Within DFT (PBEsol), a (110) slab of Nb (niobium) in Im-3m (18.5 Å thick film) is found to have a workfunction of 4.63 eV. As measured, it has a work function of 4.63 eV ((110) face). Within SevenNet-l3i5 (machine-learned potential), a F_i⁰ center in K2TiF6 (potassium hexafluorotitanate) in P-3 (27-atom supercell, referenced to the pure elements) is found to have a formation energy of 0.41 eV. Within MACE-MPA-0+D3(BJ) (machine-learned potential), HfZr3P4I4 in P3m1 is found to have a ΔHf of -0.93 eV per atom. Within HSEsol, a 2D slab of TiS3 (titanium trisulfide) in P21/m (thickness 1 layer) is found to have an electron affinity χ of 4.78 eV. The (110) surface of β-tin Si in I41/amd (21.9 Å film) was studied in rSCAN, where its computed bandgap energy equals 0.00 eV. Measurements on bulk Si (phase not stated) find a band gap of 1.12 eV (indirect, intrinsic). Within DFT (PBEsol), a Ti_Zr⁰ center in ordered Zr0.5Ti0.5O2 in Pnc2 (24-atom supercell, referenced to the pure elements) is found to have a formation energy of 1.27 eV. A B_C center (site 1 of 2) in ordered Si2.5Ge1.5C in Cm (1/6 substitution) was studied in DFT (PBEsol), where its lattice constant a equals 6.157 Å, its length of lattice vector b equals 3.557 Å, its lattice constant c equals 15.31 Å, its mean distance between the dopant and its 4 nearest neighbours equals 2.118 Å and its relative variation of the volume per atom equals 0.956 %. Within PBE+D3(BJ), Nb2W2S3Se5 in P3m1 is found to have a density of states within about 0.4 eV of the Fermi energy of 0.368 states/eV per atom. Within r2SCAN meta-GGA, the (110) surface of TaRu2Al in P4/mmm (8.8 Å film) is found to have a workfunction of 4.72 eV. Within PBEsol+D3(BJ), a (11-20) slab of ordered Cd0.5Zn0.5Te in R3m (6.8 Å thick film) is found to have an ionisation energy of 5.32 eV. A (111) slab of Mg3Bi in Pm-3m (15.8 Å thick film) was studied in PET-MAD-S 1.6 (machine-learned potential), where its E_surf equals 0.48 J/m2. Within DFT (PBEsol), a (010) slab of In2Ga2AlP5 in Cm (4.0 Å thick film) is found to have an E_surf of 0.65 J/m2. WN (tungsten mononitride) in P3m1 (with +1.2% equibiaxial strain applied parallel to (0001)) was studied in optB86b-vdW, where its density of states within about 0.4 eV of the Fermi energy equals 0.537 states/eV per atom. Within DFT (PBE), a Va_Au⁰ center in PtAuIn4 in R-3m (24-atom supercell, referenced to the pure elements) (remark: doubtful: it includes the strain energy of another functional's geometry) is found to have a formation energy of 0.90 eV. A Va_Pt⁰ center in MnFePtNi in P4mm (supercell of 32 atoms) was studied in DFT (PBEsol), where its density of states within about 0.4 eV of the Fermi energy equals 0.935 states/eV per atom, its spin polarization near EF equals -29.75 %, its net magnetic moment of the simulation cell (spin only) equals 59.09 μ_B and its largest local magnetic moment (spin contribution) equals 3.379 μ_B. Bi substituting for Si (site 2 of 2) in GeSi5N8 in I-4 (1 in 20) was studied in DFT (PBEsol), where its net magnetic moment of the simulation cell (spin only) equals 1 μ_B and its largest local magnetic moment (spin contribution) equals 0.128 μ_B. Within DFT (PBEsol), a neutral N vacancy in V4C3N in Pm-3m (32-atom cell) is found to have a density of states within about 0.4 eV of the Fermi energy of 0.588 states/eV per atom. Within DFT (PBE), ordered Ge0.8Si0.2 in C2/m is found to have a shortest distance between non-H atoms of 2.431 Å. Within r2SCAN meta-GGA, NaCrSe2 in R-3m (remark: doubtful: it includes the strain energy of another functional's geometry) is found to have a ΔHf of -1.10 eV per atom. Within DFT (PBEsol), N substituting for C (site 6 of 8) in HfSi7C8 in Pm (3.12% N) (remark: doubtful: the moment doesn't fit the electron count, so bands are partly filled on this k-mesh) is found to have a net magnetic moment of the simulation cell (spin only) of 0.657 μ_B and a largest local magnetic moment (spin contribution) of 0.022 μ_B. A neutral Te vacancy (6-fold site) in a sheet of SnSb2Te4 (28-atom cell, from the pure elements) was studied in DFT (PBEsol), where its formation energy equals 1.92 eV. A (110) slab of L21 Co2NiGe (4.0 Å thick film) was studied in DFT (PBEsol), where its magnetic moment equals 0.77 Bohr magnetons per atom. Within PET-MAD-S 1.6 (machine-learned potential), ordered Si0.5Sn0.125Ge0.375 in P21/m is found to have a ΔHf of 0.06 eV per atom. Within DFT (PBEsol), CuZnO2 in Pmma is found to have a ΔHf of -0.75 eV per atom. Within DFT (PBEsol), a (110) slab of indium antimonide-I (13.8 Å thick film) is found to have an electron affinity χ of 4.03 eV. Measurements on it find an electron affinity of 4.59 eV (single crystal, (110) face, photoelectric threshold minus gap). Within PBE+D3(BJ), As2S3 (arsenic trisulfide) in P-1 is found to have a mean atomic volume of 23.6 Å3/atom. When it is measured, the volume is 24.42 Å³/atom (diffraction). ZnCdO2 in P4/mmm was studied in PBE+D3(BJ) (remark: doubtful), where its density of states within about 0.4 eV of the Fermi energy equals 0.043 states/eV per atom. Within r2SCAN meta-GGA, a (010) slab of LaCu2InO4 in C2/m (7.3 Å thick film) is found to have an electron affinity χ of 2.49 eV. Within WC, a (110) slab of YScN2 in P4/mmm (7.1 Å thick film) is found to have an ionisation energy of 2.93 eV. Within DFT (PBEsol), a (010) slab of Sn3Te2 in P21/m (6.0 Å thick film) is found to have an ionisation energy of 4.34 eV. W2MoSi6 in C222 was studied in DFT (PBEsol) (remark: doubtful: it includes the strain energy of another functional's geometry), where its ΔHf equals -0.44 eV per atom. Within DFT (PBEsol), In2AlGaO6 in R3 is found to have a ΔE_mix vs. R32 InGaO3 and R32 InAlO3 of -1.161 meV/atom.